DFT results

Crystal  Space group  Case  Functional  Theoretical smallest direct gap [eV]  experimental value
ZrSe2  -  sheet, +2.4% uniaxial strain along a shortest lattice vector  GLLB-SC  1.786  -
alpha-quartz silicon(IV) oxide  P3221  at 16 gigapascals  HSEsol  8.598  SiO2 (P42/mnm) at ambient pressure: optical gap 8.75 eV (single crystal, 290 K, optical absorption threshold)
Ge4SSeTe2  Pm  -1.6% biaxial strain in the (001) plane  DFT-HSE06  0.976  -
GaAl2PAs2  P3m1  biaxial ε_∥ = +1.5%, (0001) plane  revPBE+D3(BJ)  0.953  -